Ga5N3As2 (#160), at 7.5 GPa / DFT-PBEsol (remark: without LO-TO splitting) / top optical phonon: 659 cm⁻¹
IrRu3 (#221) / r2SCAN+rVV10 / density of states within about 0.2 eV of the Fermi level: 0.906 states/eV per atom / mean Fermi velocity: 6.512 10⁵ m/s / Drude plasma energy (mean over directions): 9.793 eV / resistivity times mean free path, ρλ (mean over directions): 4.258 10⁻¹⁶ Ω m²
WMoS4 (#187), -3% uniaxial strain along [11-20], other dimensions held / BEEF-vdW / energy relative to the unstrained cell: 12.72 meV/atom / uniaxial stress, positive in tension: -7.031 GPa
ScPd2Cu (#123) / DFT-PBEsol / energy of formation: -0.7 eV per atom
NaF (#139) / vdW-DF3-opt2 / computed band gap: 5.0 eV [expt.: NaF (NaCl structure, Fm-3m): band gap 11.6 eV]
In2Ga3As5 (#44) / DFT-PBEsol (remark: without LO-TO splitting) / top optical phonon: 256 cm⁻¹ [expt.: In0.4Ga0.6As (alloy, F-43m): highest zone-centre phonon 260 cm⁻¹ (far-infrared reflectivity)]
orthorhombic Ga2Se3 / DFT (r2SCAN) / density: 4.946 g/cm³ / mean distance to the nearest neighbour: 2.382 Å / lattice constant a: 3.856 Å / lattice constant b: 11.64 Å / lattice constant c: 5.627 Å / mean distance from the Se site to its first shell of neighbours: 2.428 Å
Li2CdSiTe4 (I-42m) / MS1 / volume: 31 Å³ per atom